First-principles data

Cd2SnO4 [Pbam] by BLYP => cell length a 5.694 Å, lattice constant b 10.294 Å, cell length c 3.278 Å; vs lab value: a = 5.546, b = 9.888, c = 3.193 Å (diffraction, on the paper's own axes)
C15 HfCo2 [Fd-3m] by PBE => cell length a 6.886 Å; vs lab value: a = 6.918 Å (C15 Cu2Mg type)
samarium aluminate perovskite by r²SCAN+D3 => cell length a 5.268 Å, lattice constant b 7.443 Å, cell length c 5.271 Å; vs lab value: a = 5.29, b = 7.474, c = 5.291 Å (diffraction, on the paper's own axes)
hexavanadium tridecaoxide (V₆O₁₃) [C2/m] by BEEF-vdW => cell length a 11.992 Å, lattice constant b 3.673 Å, cell length c 10.381 Å, beta 100.73 degrees; vs lab value: a = 11.922, b = 3.68, c = 10.138 Å (on the paper's own axes)
orthorhombic silicon phosphide by revTPSS => cell length a 3.503 Å, lattice constant b 20.349 Å, cell length c 14.834 Å; vs lab value: a = 3.526, b = 20.563, c = 13.666 Å (293 K, diffraction, on the paper's own axes)
Ag₂Gd [I4/mmm] by B3LYP => cell length a 3.864 Å, cell length c 9.357 Å; vs lab value: a = 3.726 Å (C11 type)
scheelite-type barium tungstate [I4₁/a] by PBE+D3 => cell length a 5.645 Å, cell length c 12.714 Å; vs lab value: a = 5.629, c = 12.728 Å (polycrystal, 97% dense, X-ray diffraction at room temperature)
C16 Zr2Ni [I4/mcm] by PBE => cell length a 6.504 Å, cell length c 5.233 Å; vs lab value: a = 6.49, c = 5.252 Å
lutetia (Lu₂O₃) [Ia3̄] by vdW-DF3-opt2 => cell length a 10.379 Å; vs lab value: a = 10.391 Å
B31 rhodium germanide by revPBE => cell length a 5.734 Å, lattice constant b 3.364 Å, cell length c 6.510 Å; vs lab value: a = 5.7, b = 3.25, c = 6.48 Å (diffraction, on the paper's own axes)
indium(I) iodide (InI) [Cmcm] by HSEsol => cell length a 4.765 Å, lattice constant b 12.522 Å, cell length c 4.731 Å; vs lab value: a = 4.75, b = 12.76, c = 4.91 Å (diffraction, on the paper's own axes)
orthorhombic SrPbO3 [Pnma] by AM05 => cell length a 6.033 Å, lattice constant b 8.361 Å, cell length c 5.877 Å; vs lab value: a = 5.951 Å (powder X-ray diffraction, on the paper's own axes)
CdO [Fm-3m] by BEEF-vdW => cell length a 4.794 Å; vs lab value: a = 4.695 Å (298 K)
L12 scandium trialuminide [Pm3̄m] by rVV10 => cell length a 4.097 Å; vs lab value: a = 4.1 Å (Cu3Au type)
silver orthoperiodate (Ag₅IO₆) [R3̄c] by revPBE+D3 => cell length a 5.886 Å, cell length c 32.890 Å; vs lab value: a = 5.937, c = 32.147 Å (diffraction)
spinel tricobalt tetroxide by RPBE => cell length a 8.184 Å; vs lab value: a = 8.083 Å (normal spinel, powder XRD)
β-Ti3Au [Pm-3n] by PBE+D3 => cell length a 5.031 Å; vs lab value: a = 5.096 Å (A15, X-ray diffraction)
BiMn₂O₅ [Pbam] by vdW-DF2 => cell length a 7.747 Å, lattice constant b 8.753 Å, cell length c 5.878 Å; vs lab value: a = 7.53, b = 8.528, c = 5.754 Å (orthorhombic Pbam, phase P1 (magnetic ground state), 10 K, synchrotron powder XRD, on the paper's own axes)
tetragonal dimanganese boride [I4/mcm] by BEEF-vdW => cell length a 5.087 Å, cell length c 4.186 Å; vs lab value: a = 5.15, c = 4.21 Å (CuAl2 type (C16))
KZn4(BO3)3 [P2/c] by AM05 => cell length a 6.970 Å, lattice constant b 5.002 Å, cell length c 12.650 Å, beta 93.98 degrees
zirconium dodecaboride (ZrB₁₂) [Fm3̄m] by BLYP => cell length a 7.450 Å; vs lab value: a = 7.423 Å (cubic)
lanthanum copper oxytelluride (LaCuOTe) [P4/nmm] by PBE+D3 => cell length a 4.149 Å, cell length c 9.182 Å; vs lab value: a = 4.181, c = 9.344 Å
cotunnite-type barium hydride by PBE => cell length a 6.826 Å, lattice constant b 4.155 Å, cell length c 7.845 Å; vs lab value: a = 6.792, b = 4.168, c = 7.858 Å (diffraction, on the paper's own axes)
half-Heusler yttrium platinum antimonide by PBE => cell length a 6.620 Å; vs lab value: a = 6.538 Å (polycrystal, powder X-ray diffraction at room temperature)